We ran DFT-HSE06 on a neutral vacancy on the Al sublattice (V_Al) (site 3 of 4) in triclinic GaAl2As2Sb in P1 (48-atom simulation cell, with respect to the elemental phases) (remark: doubtful: it includes the strain energy of another functional's geometry) and found that its energy of formation is 4.2 eV.

When a neutral vacancy on the Ni sublattice (V_Ni) in monoclinic Fe7Pt3Ni2 in P2/m (supercell size: 24 atoms) is calculated with DFT-PBEsol, the mean outward relaxation of the nearest neighbours around the defect is -0.010 angstrom and the largest displacement magnitude among host-lattice atoms is 0.038 angstrom.

When tetragonal Cu5Al4 in I4/mmm is calculated with DFT-PBEsol, the cell volume per atom is 13 Å3/atom.

We ran DFT (LDA) on Mo substituting for W in WPd2 in I4/mmm (20% Mo) and found that its N(E) within ~0.4 eV of EF is 0.729 states/eV per atom.

We ran SevenNet-l3i5 (machine-learned potential) on orthorhombic Fe5Ni6Cu in Cmmm and found that its cell volume per atom is 11 Å3/atom.

We ran DFT-PBEsol on Cl at the C position (Cl_C) in orthorhombic Al4CO4 in Cmc21 (1 out of 4) and found that its cell spin magnetic moment is 1 μ_B and its maximum site-projected spin moment is 0.053 μ_B.

We ran DFT-PBEsol on Cl at the S position (Cl_S) (next to 1 Cu, 2 Sc and 1 Sn) in orthorhombic ScCuSnS3 in Cmc21 (with 5.56% chlorine) and found that its calculated maximum bandgap in the neighbourhood of the Fermi energy is 0.947 eV and its calculated energy separation between the highest filled and lowest empty states is 0.000 eV.

We ran r2SCAN+rVV10 on a neutral vacancy on the Hg sublattice (V_Hg) in a sheet of HgI2 (supercell size: 24 atoms) (remark: doubtful) and found that its conduction band minimum below the vacuum level is 4.7 eV.

We ran r2SCAN+D3(BJ) on As substituting for Te (next to 1 Hg and 3 Zn) in HgZnSTe in P2 (1 in 6) and found that its lattice constant a is 7.263 angstrom, its b-axis lattice constant is 4.187 angstrom, its c lattice constant is 9.377 angstrom, its average distance from the impurity site to the 4 nearest atoms is 2.477 angstrom and its ΔV_atom/V_atom is -2.291 %.

When Ta5Mo in Cmmm is calculated with PET-OMAD-S (machine-learned potential), the cell volume per atom is 17 Å3/atom.

We ran WC on trigonal BaLaPd2Sb2(11-20) in P-3m1 (6.8 Å slab) and found that its calculated bandgap energy is 0.0 eV.

We ran DFT-r2SCAN on a neutral vacancy on the Zn sublattice (V_Zn) (next to 4 Ir, 1 Sr and 5 Zn) in monoclinic SrIr5Zn7 in C2 (supercell size: 26 atoms) and found that its N(E) within ~0.4 eV of EF is 0.550 states/eV per atom.

When K substituting for Sr in SrZn2Al6 in P4/mmm (1 in 4) is calculated with PET-OMat-S (machine-learned potential), the substitutional energy is 1.4 eV.

When rhombohedral Ta2RhC in R-3m is calculated with DFT-PBEsol, the N(E) within ~0.4 eV of EF is 0.546 states/eV per atom.

When tetragonal Lu2SbPO8 in P-42m is calculated with DD-PBE0, the calculated bandgap energy is 5.3 eV.

Measurements on NbIr3 (Pm-3m) find a volume of 14.75 Å³/atom (diffraction). We ran AM05 on hexagonal NbIr3 in P63/mmc and found that its cell volume per atom is 15 Å3/atom.

When MnFe2Ge in Fm-3m is calculated with DFT-HSE06, the calculated bandgap energy is 0.0 eV.

We ran rev-vdW-DF2 on tetragonal RuIr2Co in I-4m2 (remark: doubtful: it includes the strain energy of another functional's geometry) and found that its formation energy from the elements is 0.0 eV per atom.

When monoclinic WSSe in Pm is calculated with r2SCAN+D3(BJ), the cell volume per atom is 19 Å3/atom.

We ran SCAN+rVV10 on a film, in (001) orientation, of CrIr2 (~8 Å slab cut parallel to {0001} of the hexagonal parent structure, with Au occupying the outermost Ir sites) and found that its magnetic moment is 0.8 μ_B/atom.

We ran DFT-r2SCAN on the (110) surface of PdNi4 in I4/m (12.0 Å film) and found that its N(E) within ~0.2 eV of EF is 1.173 states/eV per atom, its spin polarisation near the Fermi level is -74.56 % and its maximum site-projected spin moment is 1.075 μ_B.

When the (10-10) surface of Sc2Zn3Al in P63/mmc (9.1 Å film) is calculated with MACE-MPA-0 (machine-learned potential), the surface energy per unit area is 1.4 J m-2.

When P at the N position (P_N) in tetragonal Sc2TiSnN in P4/mmm (1 out of 6) is calculated with r2SCAN+D3(BJ), the substitutional energy is 2.6 eV.

When orthorhombic Pb2CdS3 in Immm is calculated with HSEsol, the calculated direct band gap is 1.700 eV.